DFT results

Compound; Symmetry; System; Method; Remark; Result; observed
Pt4Pd6LiAu; I4/mmm; -; HSE12s; -; volume per atom 15 Å3/atom; -
Ga3NAs2; I-4m2; biaxial ε_∥ = +0.5%, (001) plane; r2SCAN0; -; calculated VBM–CBM gap 1.1 eV; -
CdHg2Zn3S6; P3m1; -; PET-MAD-S 1.6+D3(BJ) (machine-learned potential); -; E_f -0.7 eV per atom; -
LiBiSSe; R3m; -; M06-2X; -; calculated minimum direct energy gap 4.324 eV; -
YScCTe; P-3m1; cell parameters taken from YScCSe; DFT-LDA; -; near-Fermi-level density of states (DOS, window half-width ≈ 0.2 eV) 0.202 states/eV per atom; -
Ta2W2Mo; C2/m; -; HSE03+SOC; -; calculated VBM–CBM gap 0.0 eV; -
Al2Y; I4/mmm; -; PET-OMAD-S (machine-learned potential); -; E_f -0.3 eV per atom; Al2Y (Fd-3m): formation enthalpy = -160.4 kJ/mol (Calvet calorimetry)
GaAlB2Sb4; Pmm2; biaxially strained by +3% in the (001) plane, cell otherwise fixed; GGA-PBEsol; -; "strain energy 18.85 meV/atom; mean in-plane normal stress in the tension-positive convention 4.158 GPa"; -
La3Ni2; Fmmm; -; GGA-PBEsol; -; calculated VBM–CBM gap 0.0 eV; -
Bi3SbS3Te3; Pm; -2.4% [010] uniaxial strain; ωB97X; -; calculated VBM–CBM gap 4.8 eV; -
Sr2HfAlO6; Fm-3m; -; rSCAN; -; near-Fermi-level density of states (DOS, window half-width ≈ 0.2 eV) 0.454 states/eV per atom; -
ZrTiPtS6; P3m1; -; rVV10; -; lowest Γ-point phonon frequency excluding acoustic modes (imaginary reported as negative) -40.06 1/cm; -
Pb4C3Ge; I-42m; -; PET-MAD-S 1.6 (machine-learned potential); -; "isotropic shear modulus μ (Hill approximation) 36.27 GPa; Hill-averaged Young's modulus 92.51 GPa; C11 102.2 GPa; C12 51.49 GPa; C13 52.79 GPa; C33 99.43 GPa"; -
YPd5Ge; P4/mmm; -; PET-OMAD-S (machine-learned potential); -; lowest Γ-point phonon frequency excluding acoustic modes (imaginary reported as negative) 96.39 1/cm; -
Mn2GaGe; I4mm; -; PET-OMat-S (machine-learned potential); -; "isotropic shear modulus μ (Hill approximation) 81.82 GPa; Hill-averaged Young's modulus 201.5 GPa; C11 233.8 GPa; C12 48.91 GPa; C13 79.71 GPa; C33 243.6 GPa"; -
InGeTe2; R-3m; biaxially strained by +3% in the (0001) plane, cell otherwise fixed; rev-vdW-DF2; -; "near-Fermi-level density of states (DOS, window half-width ≈ 0.2 eV) 0.511 states/eV per atom; mean Fermi velocity ⟨v_F⟩ 6.473 10⁵ m/s; strain energy 14.93 meV/atom; mean in-plane normal stress in the tension-positive convention 2.474 GPa"; -
InAl2P2N; Imm2; -; SCAN+rVV10; -; electron band mass 0.19 m_e; -
Sn5S2Se2Te; R3m; biaxial ε_∥ = -2.4%, (10-10) plane; GGA-PBEsol; -; "strain energy 7.976 meV/atom; mean in-plane normal stress in the tension-positive convention -2.050 GPa"; -
BaPb2SnTe4; P2/m; -; r2SCAN meta-GGA; -; E_f -0.8 eV per atom; -
Hf2ZrRh; P4/mmm; +0.8% [110] uniaxial strain; GGA-PBEsol; without LO-TO splitting; ω_max(Γ) 189 1/cm; -
V3Te4; P63/m; -; HSE06 hybrid DFT; -; lowest Γ-point phonon frequency excluding acoustic modes (imaginary reported as negative) 49.54 1/cm; -
MgPt3Se8; R-3m; -; r2SCAN+D3(BJ); -; lowest Γ-point phonon frequency excluding acoustic modes (imaginary reported as negative) 57.26 1/cm; -
GaAlAsSb; R3m; -; HSE06 hybrid DFT; doubtful: it includes the strain energy of another functional's geometry; E_f -0.4 eV per atom; -
RbLi2SbBr6; R-3; biaxial ε_∥ = -0.8%, (0001) plane; GGA-PBEsol; -; volume per atom 33 Å3/atom; -
CaPdBi2O6; R3; -; GGA-PBEsol; doubtful; "relative permittivity ε_r (electronic contribution, averaged over directions) 7.712; orientationally averaged refractive index in the long-wavelength limit 2.777"; -
vacancy-ordered double perovskite Cs2ZrBr6; -; -; rev-vdW-DF2; -; compression modulus 14 GPa; -
K2OsO2BrCl3; Fmm2; -; GGA-PBEsol; doubtful: the cell and its end members may not have kept one structure; energy of mixing ΔE_mix (reference states: K2OsO2Cl4 and K2OsO2Br4, both in space group I4/mmm) 2.245 meV/atom; -
CsClF6; R-3m; -; r2SCAN meta-GGA; without LO-TO splitting; ω_max(Γ) 599 1/cm; -
Zr2SnS5Se; P3m1; at 2 GPa; HSE12s; -; calculated minimum direct energy gap 1.893 eV; -
LaYAgAl; P4mm; -; SCAN+rVV10; -; calculated VBM–CBM gap 0.0 eV; -
In3GaAs4; P-4m2; cell parameters taken from In3GaSb4; r2SCAN meta-GGA; without LO-TO splitting; ω_max(Γ) 193 1/cm; -
InGa7Sb8; F-43m; -; PET-OMat-S (machine-learned potential); -; volume per atom 31 Å3/atom; -